DFT results

SnAuIn$_{3}$ in Cm (uniaxial [010] strain of -2%) was studied in GGA-PBE, where its near-Fermi-level density of states (DOS, window half-width ≈ 0.2 eV) equals 0.438 states/eV per atom, its strain energy E$_{s}$ equals 0.458 meV/atom and its σ (uniaxial, tension positive) equals -0.125 GPa.
Sn$_{2}$Ag$_{3}$Ni$_{3}$ in P$\bar{4}$m2 was studied in GGA-PBEsol, where its near-Fermi-level density of states (DOS, window half-width ≈ 0.2 eV) equals 0.573 states/eV per atom.
Within GGA-PBEsol, AlTi$_{3}$N$_{4}$ in Pm$\bar{3}$m (lattice fixed to that of Sc$_{3}$AlN$_{4}$) is found to have a near-Fermi-level density of states (DOS, window half-width ≈ 0.2 eV) of 0.472 states/eV per atom, an isotropic shear modulus μ (Hill approximation) of 103.8 GPa, an E$_{VRH}$ of 250.1 GPa, a stiffness matrix element C11 of 231.5 GPa, a stiffness matrix element C12 of 96.00 GPa and a stiffness matrix element C44 of 138.1 GPa.
Within GGA-PBEsol, MnNbBaAs$_{2}$ in I$\bar{4}$m2 is found to have a near-Fermi-level density of states (DOS, window half-width ≈ 0.2 eV) of 0.496 states/eV per atom, an electron spin polarization in an energy window around E$_{F}$ of -25.37 % and a largest single-site spin moment (m$_{max}$) of 2.631 Bohr magnetons.
MoP in I4$_{1}$md (lattice fixed to that of TaP) was studied in GGA-PBE, where its near-Fermi-level density of states (DOS, window half-width ≈ 0.2 eV) equals 0.655 states/eV per atom and its ⟨v$_{F}$⟩ equals 3.775 10⁵ m/s.
Within DFT-LDA, HfMoSe4 in P2/m (on the lattice of HfVSe4) is found to have a near-Fermi-level density of states (DOS, window half-width ≈ 0.2 eV) of 0.639 states/eV per atom and a largest single-site spin moment (m$_{max}$) of 0.000 Bohr magnetons.
fluorite-type Ga$_{2}$Pt in Fm$\bar{3}$m (lattice fixed to that of AuGa$_{2}$) was studied in GGA-PBEsol, where its near-Fermi-level density of states (DOS, window half-width ≈ 0.2 eV) equals 0.455 states/eV per atom and its ⟨v$_{F}$⟩ equals 9.049 10⁵ m/s.
L12 Ni$_{3}$Si ((001) in-plane biaxial strain of +2%) was studied in AM05 (remark: doubtful), where its near-Fermi-level density of states (DOS, window half-width ≈ 0.2 eV) equals 0.460 states/eV per atom.
TaPd5 in F-43m (on the lattice of HfPd5) was studied in DFT-LDA, where its near-Fermi-level density of states (DOS, window half-width ≈ 0.2 eV) equals 0.536 states/eV per atom.
WMo in Cmme (+2% biaxial strain in the (010) plane, other dimensions held) was studied in WC, where its near-Fermi-level density of states (DOS, window half-width ≈ 0.2 eV) equals 0.577 states/eV per atom and its ⟨v$_{F}$⟩ equals 6.936 10⁵ m/s.
Measurements on PtCo (P4/mmm) find an ordered moment of 1.7 μB (for Co, on a powder). Within GGA-PBEsol, fct PtCo is found to have a near-Fermi-level density of states (DOS, window half-width ≈ 0.2 eV) of 1.106 states/eV per atom, a ⟨v$_{F}$⟩ of 3.952 10⁵ m/s, an electron spin polarization in an energy window around E$_{F}$ of -61.50 % and a largest single-site spin moment (m$_{max}$) of 1.827 Bohr magnetons.
Within GGA-PBEsol, NaTiNBr in R3m (remark: doubtful) is found to have a near-Fermi-level density of states (DOS, window half-width ≈ 0.2 eV) of 0.359 states/eV per atom and an electron spin polarization in an energy window around E$_{F}$ of 38.24 %.
Bi$_{3}$Au in Fm$\bar{3}$m was studied in r²SCAN (remark: doubtful), where its near-Fermi-level density of states (DOS, window half-width ≈ 0.2 eV) equals 0.659 states/eV per atom and its ⟨v$_{F}$⟩ equals 7.482 10⁵ m/s.
InCu2 in P-3m1 (on the lattice of AgCu2) was studied in LAK, where its near-Fermi-level density of states (DOS, window half-width ≈ 0.2 eV) equals 0.283 states/eV per atom.
CsCl-type GaRu was studied in r²SCAN, where its near-Fermi-level density of states (DOS, window half-width ≈ 0.2 eV) equals 0.836 states/eV per atom, its ⟨v$_{F}$⟩ equals 5.085 10⁵ m/s, its Drude plasma energy ħω_p averaged over directions equals 7.583 eV and its (ρλ)_avg over directions equals 5.850 10⁻¹⁶ Ω m².
Within WC, GaCoW$_{2}$ in Fm$\bar{3}$m is found to have a near-Fermi-level density of states (DOS, window half-width ≈ 0.2 eV) of 0.934 states/eV per atom, a ⟨v$_{F}$⟩ of 3.402 10⁵ m/s, an electron spin polarization in an energy window around E$_{F}$ of -47.92 % and a largest single-site spin moment (m$_{max}$) of 1.097 Bohr magnetons.
Within rSCAN, BaSrRu2O6 in Amm2 (+0.5% biaxial strain in the (010) plane) is found to have a near-Fermi-level density of states (DOS, window half-width ≈ 0.2 eV) of 0.555 states/eV per atom.
Within AM05, WO$_{2}$Cl in P4/mmm is found to have a near-Fermi-level density of states (DOS, window half-width ≈ 0.2 eV) of 0.331 states/eV per atom and a ⟨v$_{F}$⟩ of 6.474 10⁵ m/s.
NbZrN$_{2}$ in P4/mmm was studied in GGA-PBEsol, where its near-Fermi-level density of states (DOS, window half-width ≈ 0.2 eV) equals 0.453 states/eV per atom.
Within r2SCAN+SOC, CuHgAs in P4/nmm (1.5 GPa) is found to have a near-Fermi-level density of states (DOS, window half-width ≈ 0.2 eV) of 0.312 states/eV per atom.
Ti$_{4}$CN$_{3}$ in C2/m (ε = +1.6% along [100], all other strain components zero) was studied in DFT-LDA, where its near-Fermi-level density of states (DOS, window half-width ≈ 0.2 eV) equals 0.353 states/eV per atom, its strain energy E$_{s}$ equals 4.205 meV/atom and its σ (uniaxial, tension positive) equals 8.904 GPa.
Within DFT-LDA, ordered NiSi$_{0.25}$Ge$_{0.75}$ in Pm (shear strain of +2.4% between the [001] and [100] directions) is found to have a near-Fermi-level density of states (DOS, window half-width ≈ 0.2 eV) of 0.284 states/eV per atom, a strain energy E$_{s}$ of 3.000 meV/atom and a shear stress τ of 3.167 GPa.
Within GGA-PBE, D019 Ti3Sn in P63/mmc is found to have a near-Fermi-level density of states (DOS, window half-width ≈ 0.2 eV) of 1.036 states/eV per atom.
Pt$_{3}$CoGeSi$_{3}$ in Pm ((010) in-plane biaxial strain of -2%) was studied in vdW-DF-cx, where its near-Fermi-level density of states (DOS, window half-width ≈ 0.2 eV) equals 0.272 states/eV per atom, its strain energy E$_{s}$ equals 8.171 meV/atom and its mean in-plane normal stress in the tension-positive convention equals -4.413 GPa.
Within PBE+D3(BJ), a two-dimensional (2D) nanosheet of Ge is found to have a near-Fermi-level density of states (DOS, window half-width ≈ 0.2 eV) of 0.166 states/eV per atom and an average in-plane Young's modulus of the sheet of 51.58 N/m.
ZnMn$_{6}$GeC$_{2}$ in P4/mmm (uniaxial [001] strain of +1.5%) was studied in DFT-LDA, where its near-Fermi-level density of states (DOS, window half-width ≈ 0.2 eV) equals 0.853 states/eV per atom, its electron spin polarization in an energy window around E$_{F}$ equals -19.96 %, its largest single-site spin moment (m$_{max}$) equals 1.643 Bohr magnetons, its strain energy E$_{s}$ equals 3.205 meV/atom and its σ (uniaxial, tension positive) equals 6.525 GPa.
Within BLYP, a sheet of ReSnS4 is found to have a near-Fermi-level density of states (DOS, window half-width ≈ 0.2 eV) of 0.854 states/eV per atom.
SnGe in P63/mmc was studied in DFT-LDA, where its near-Fermi-level density of states (DOS, window half-width ≈ 0.2 eV) equals 0.532 states/eV per atom and its ⟨v$_{F}$⟩ equals 9.816 10⁵ m/s.
SnGeSi in Imm2 (-1.6% biaxial strain in the (100) plane) was studied in GGA-PBEsol, where its near-Fermi-level density of states (DOS, window half-width ≈ 0.2 eV) equals 0.075 states/eV per atom, its strain energy E$_{s}$ equals 5.562 meV/atom and its mean in-plane normal stress in the tension-positive convention equals -2.206 GPa.
Within GGA-PBEsol, AlFe$_{2}$Mo in Fm$\bar{3}$m (remark: not the ground state) is found to have a near-Fermi-level density of states (DOS, window half-width ≈ 0.2 eV) of 0.888 states/eV per atom, a ⟨v$_{F}$⟩ of 1.871 10⁵ m/s, an electron spin polarization in an energy window around E$_{F}$ of 81.57 % and a largest single-site spin moment (m$_{max}$) of 0.441 Bohr magnetons.
Li2AuSn in F-43m was studied in WC, where its near-Fermi-level density of states (DOS, window half-width ≈ 0.2 eV) equals 0.251 states/eV per atom and its ⟨v$_{F}$⟩ equals 10.55 10⁵ m/s.
MoW$_{2}$Nb in P2/m ((001) in-plane biaxial strain of +2%) was studied in GGA-PBEsol, where its near-Fermi-level density of states (DOS, window half-width ≈ 0.2 eV) equals 0.431 states/eV per atom, its ⟨v$_{F}$⟩ equals 7.569 10⁵ m/s, its strain energy E$_{s}$ equals 16.84 meV/atom and its mean in-plane normal stress in the tension-positive convention equals 8.474 GPa.